W2F5 (C2/c) / PBEsol / density of states within about 0.4 eV of the Fermi level: 0.661 states/eV per atom
tetragonal LaOCl, +1.5% (100) biaxial strain / LAK / electron effective mass: 0.81 electron masses
FeCoPtNi (Pmmm), -0.8% biaxial strain in the (001) plane / SevenNet-l3i5 (machine-learned potential) / volume: 12 Å³ per atom
Fe6CoNi (Amm2), +1% biaxial strain in the (001) plane / PET-OMat-S (machine-learned potential) / energy relative to the unstrained cell: 2.165 meV/atom / mean in-plane stress, positive in tension: 2.959 GPa
NbWMo2Ge8 (Pmmm) / MS2 / density of states within about 0.4 eV of the Fermi level: 0.275 states/eV per atom
MgPbAl4O8 (F-43m) / MACE-MPA-0 (machine-learned potential) / lowest optical phonon at the zone centre (negative if imaginary): 138.5 cm⁻¹
wurtzite InP / PBE / volume: 26 Å³ per atom; vs observed: InP (F-43m): volume 25.41 Å³/atom (diffraction)
CoCuIn (P3m1), +0.5% biaxial strain in the (0001) plane / MACE-MPA-0 (machine-learned potential) / energy relative to the unstrained cell: 0.586 meV/atom / mean in-plane stress, positive in tension: 1.294 GPa
K6Cl5Br (Cmmm) / PET-OMAD-S (machine-learned potential) / lowest optical phonon at the zone centre (negative if imaginary): 42.77 cm⁻¹
ordered SiS0.5Se1.5 (C2) / WC / hole mass (harmonic mean over directions): 0.897 m_e
La2CdS4 (Fd-3m), pressure: 1.5 GPa / LDA / lattice constant a: 11.43 Å / density: 4.611 g/cm³ / mean distance to the nearest neighbour: 2.616 Å / mean distance from the La site to its 6 nearest neighbours: 2.825 Å; vs observed: La2CdS4 (Th3P4 type, I-43d) at ambient pressure: density 5.12 g/cm³ (experimental density)
W (Im-3m), +1% biaxial strain in the (001) plane / PET-OMat-S (machine-learned potential) / volume: 16 Å³ per atom; vs observed: unstrained W (Im-3m): volume 15.85 Å³/atom (diffraction)